{"formula": "Ru2Co2NiSi10", "sg": "Cm", "case": "under biaxial strain of +2% in the (001) plane", "xc": "PBEsol", "lattice constant a [Å]": 12.03, "lattice constant b [Å]": 5.910, "lattice constant c [Å]": 8.266, "density [g/cm³]": 5.356, "mean distance to the nearest neighbour [Å]": 2.332, "shortest distance from Co to its first shell of neighbours [Å]": 2.312}
{"formula": "orthorhombic nickel germanide", "case": "under biaxial strain of +1% in the (001) plane", "xc": "PBEsol", "longest distance from Ge to its first shell of neighbours [Å]": 2.481, "strain normal to the (001) plane [%]": -1.276}
{"formula": "t-tellurium", "case": "+2.4% (0001) biaxial strain, out-of-plane dimension fixed", "xc": "PBE+D3", "remark": "without LO-TO splitting", "highest zone-center phonon [cm⁻¹]": 127, "expt.": "unstrained Te (trigonal, P3121): highest zone-centre phonon 140 cm⁻¹ (300 K, Raman scattering)"}
{"formula": "VWMoS6", "case": "freestanding sheet, at the lattice parameters of NbWMoS6", "xc": "vdW-DF-C09", "work function [eV]": 5.9}
{"formula": "AuGa2", "sg": "P-3m1", "xc": "PBE", "remark": "doubtful", "mean Fermi velocity [10⁵ m/s]": 10.77}
{"formula": "WMoO6", "sg": "Pmma", "case": "ordered, space group Pmma, 33% unlike pairs", "xc": "PBE", "remark": "doubtful: it includes the strain energy of another functional's geometry", "energy relative to the Pmma order with 67% unlike pairs [meV/atom]": -0.631}
{"formula": "Bi2MnFeO6", "sg": "P4/mmm", "case": "pressurized to 16 GPa", "xc": "PBE", "lattice constant a [Å]": 3.758, "lattice constant c [Å]": 7.573, "density [g/cm³]": 9.700, "mean distance to the nearest neighbour [Å]": 2.032, "shortest distance from Mn to its first shell of neighbours [Å]": 1.879, "longest distance from Mn to its first shell of neighbours [Å]": 1.879}
{"formula": "MgBi2TiS6", "sg": "R3", "xc": "r2SCAN", "remark": "doubtful: it includes the strain energy of another functional's geometry", "formation energy [eV per atom]": -1.0}
{"formula": "α-molybdenum disilicide", "case": "pressurized to 16 GPa", "xc": "rSCAN", "density of states within about 0.2 eV of the Fermi level [states/eV per atom]": 0.072}
{"formula": "Pb2SSe", "sg": "R-3m", "case": "under biaxial strain of +2% in the (11-20) plane", "xc": "PBE", "lattice constant c [Å]": 21.60, "density [g/cm³]": 7.454, "mean distance to the nearest neighbour [Å]": 3.044, "shortest distance from Pb to its first shell of neighbours [Å]": 3.022, "longest distance from Pb to its first shell of neighbours [Å]": 3.148, "strain normal to the (11-20) plane [%]": -1.434}
{"formula": "Mo4SSe7", "sg": "Pm", "case": "+2% uniaxial deformation along [100]", "xc": "rVV10", "hole mass (harmonic mean over directions) [m_e]": 0.909, "energy relative to the unstrained cell [meV/atom]": 3.833, "uniaxial stress, positive in tension [GPa]": 2.890}
{"formula": "InGaO3", "sg": "R32", "xc": "PBE0@PBE", "computed band gap [eV]": 3.6, "expt.": "InGaO3 (β-Ga2O3 type, C2/m): band gap 3.3 eV (approximate)"}
{"formula": "Cd2SSe", "sg": "R3m", "case": "+0.5% biaxial strain in the (0001) plane", "xc": "SevenNet-0+D3(BJ) (machine-learned potential)", "volume [Å³ per atom]": 27}
{"formula": "LiPd2FeO4", "sg": "C2/m", "case": "under biaxial strain of +2% in the (010) plane", "xc": "PBEsol", "density of states within about 0.2 eV of the Fermi level [states/eV per atom]": 0.418, "spin polarisation near the Fermi level [%]": -17.99, "largest spin moment on one atom [μB]": 1.910, "energy relative to the unstrained cell [meV/atom]": 9.421, "mean in-plane stress, positive in tension [GPa]": 7.319}
{"formula": "SnSi7", "sg": "Pm", "xc": "PBEsol", "volume [Å³ per atom]": 22}
{"formula": "ilmenite magnesium metastannate", "xc": "LDA", "remark": "without LO-TO splitting", "highest zone-center phonon [cm⁻¹]": 633}
{"formula": "Cd2MnSeTe2", "sg": "Imm2", "case": "under biaxial strain of -2% in the (001) plane", "xc": "LDA", "remark": "doubtful: the gap is so narrow that the bands may be inverted", "electron effective mass [electron masses]": 0.04}
{"formula": "Ni2AlFe", "sg": "P4/mmm", "case": "+3% uniaxial deformation along [001]", "xc": "PBEsol", "magnetic moment [μB per atom]": 0.8}
{"formula": "L12 PtCu3", "xc": "r²SCAN+SOC", "remark": "doubtful", "density of states at the Fermi level [states/eV per atom]": 0.443, "mean Fermi velocity [10⁵ m/s]": 5.798}
{"formula": "GaAlO3", "sg": "R3m", "xc": "MACE-MPA-0 (machine-learned potential)", "volume [Å³ per atom]": 10}
{"formula": "AgTlSe2", "sg": "I41/amd", "xc": "PET-OMat-S (machine-learned potential)", "remark": "without LO-TO splitting", "highest zone-center phonon [cm⁻¹]": 151}
{"formula": "Li2TaNbSe6", "sg": "R3", "xc": "LDA", "remark": "doubtful: it includes the strain energy of another functional's geometry", "formation energy [eV per atom]": -0.7}
{"formula": "CsHgBr3", "sg": "Pm-3m", "case": "pressurized to 0.5 GPa", "xc": "PBE+D3", "density of states within about 0.2 eV of the Fermi level [states/eV per atom]": 0.144}
{"formula": "NbMoSe4", "sg": "P-6m2", "case": "under biaxial strain of +0.75% in the (0001) plane", "xc": "rev-vdW-DF2", "density of states within about 0.2 eV of the Fermi level [states/eV per atom]": 0.479, "energy relative to the unstrained cell [meV/atom]": 1.225, "mean in-plane stress, positive in tension [GPa]": 1.435}
{"formula": "Al5P3As2", "sg": "R3m", "xc": "SevenNet-l3i5 (machine-learned potential)", "shear modulus (Hill average) [GPa]": 36.93, "Young's modulus (Hill average) [GPa]": 95.92, "elastic constant C11 [GPa]": 140.4, "elastic constant C12 [GPa]": 57.23, "elastic constant C13 [GPa]": 44.17, "elastic constant C33 [GPa]": 142.2}
{"formula": "C54-titanium disilicide", "case": "under biaxial strain of +1.5% in the (010) plane", "xc": "optB86b-vdW", "density of states within about 0.2 eV of the Fermi level [states/eV per atom]": 0.387}
{"formula": "Zn2HfSiO6", "sg": "R3", "xc": "MACE-MPA-0 (machine-learned potential)", "elastic constant C44 [GPa]": 101.8}
{"formula": "CuAu-ordered InGaSb2", "xc": "PET-MAD-S 1.6 (machine-learned potential)", "lowest optical phonon at the zone centre (negative if imaginary) [cm⁻¹]": 51.05}
{"formula": "MgZnSn2O6", "sg": "Cm", "xc": "HSE06@PBE", "computed smallest direct gap [eV]": 3.411}
{"formula": "BST50", "sg": "P4/mmm", "xc": "rSCAN", "computed band gap [eV]": 2.2, "expt.": "BaSrTi2O6 (alloy, Pm-3m): band gap 3.46 eV (film, optical absorption edge)"}
{"formula": "cesium hexafluorobismuthate", "sg": "R-3", "case": "applied [1-100]–[0001] shear of +5.4%", "xc": "PBE", "remark": "doubtful: the cell may not be fully relaxed", "mean distance to the nearest neighbour [Å]": 2.182}
{"formula": "SnSi2", "sg": "I-4m2", "xc": "PBE", "elastic constant C33 [GPa]": 107.1, "elastic constant C44 [GPa]": 52.00, "Poisson's ratio (Hill average)": 0.228, "Vickers hardness (empirical estimate) [GPa]": 6.487, "longitudinal speed of sound in a polycrystal [km/s]": 5.628, "transverse speed of sound in a polycrystal [km/s]": 3.342}